According to DFT (LDA), antifluorite Na2Te (-1% [001] uniaxial strain) has an E(ε) − E(0) of 0.280 meV atom⁻¹ and a σ (uniaxial, tension positive) of -0.293 GPa.
At the DFT (r2SCAN) level, zinc-blende GaSb (F-43m) (+1.5% uniaxial strain along [111]) shows a V/N of 29.1 Å^3/atom.
At the DFT (LDA) level, TiTaAl2 (P4/mmm) shows a density of electronic states g(E) within roughly 0.2 eV on either side of the Fermi level of 0.649 states/eV per atom and an average band velocity magnitude at E_F of 4.203 10⁵ m/s.
At the GLLB-SC level, alpha-AlF3 shows a theoretical electronic band gap of 13.52 eV. In experiments on it, the band gap is 11.0 eV (approximate value).
According to DFT-PBEsol, TlBiTe2 (R-3m) has a second-order elastic constant C33 of 43.48 GPa, a second-order elastic constant C44 of 33.02 GPa, a ν_VRH of 0.251, a longitudinal wave speed c_L in a polycrystal of 2.768 km s⁻¹, an isotropic aggregate V_S of 1.596 km s⁻¹ and a Debye temperature (elastic) of 163.2 K.
At the DFT-PBEsol level, Sr3CaS4 (Pm-3m) shows a refractive index difference n_e − n_o of 0.000.
At the PET-OMAD-S (machine-learned potential) level, B20 PtAl (P213) (at 2.5 GPa) (remark: without LO-TO splitting) shows a highest-frequency Γ mode without LO–TO splitting of 344 cm-1.
At the DFT-PBEsol level, hexagonal VB2 shows a Debye temperature (elastic) of 1161 K. In the lab, it shows a Debye temperature of 880 K.
According to DFT-PBEsol, CsCl-type LuCd has a density of electronic states g(E) within roughly 0.2 eV on either side of the Fermi level of 0.788 states/eV per atom, an average band velocity magnitude at E_F of 4.650 10⁵ m/s, a G_VRH of 32.07 GPa, a VRH-averaged elastic modulus E of 83.42 GPa, a second-order elastic constant C11 of 88.96 GPa and a second-order elastic constant C12 of 60.22 GPa.
At the PET-OMAD-S (machine-learned potential) level, cubic antiperovskite Ca3NSb shows a V/N of 22.1 Å^3/atom. Measurements on it find a volume of 22.87 Å³/atom (diffraction).
According to DFT-PBE, α-GeTe (R3m) has an average electron effective mass of 0.11 m₀.
At the PET-MAD-S 1.6 (machine-learned potential) level, CsKH2F4 (I422) shows a formation energy per atom of -2.40 eV atom⁻¹.
At the DFT-PBEsol level, AlIn3P4 (P-43m) shows a highest phonon frequency at q = 0 for the cell used in the calculation of 393.4 cm-1 and an energy of mixing ΔE_mix (reference states: InP and AlP, both in space group F-43m) of 7.602 meV atom⁻¹.
At the DFT-PBE level, chalcopyrite NaPN2 (I-42d) (+4.5% biaxial strain in the (001) plane, other dimensions held) shows a theoretical electronic band gap of 4.29 eV.
According to DFT (r2SCAN), TiSiO4 (F-43m) (remark: doubtful: the cell's symmetry or starting geometry may have kept it from a lower structure) has a V/N of 20.5 Å^3/atom.
According to PBE+D3(BJ), Cu2O (Pn-3m) (uniaxial [001] strain of +1.5%, laterally clamped) (remark: without LO-TO splitting) has a highest-frequency Γ mode without LO–TO splitting of 629 cm-1. As measured, unstrained Cu2O (cuprite, Pn-3m) has a highest zone-centre phonon of 605 cm⁻¹ (single crystal, infrared reflectance with Kramers-Kronig transformation).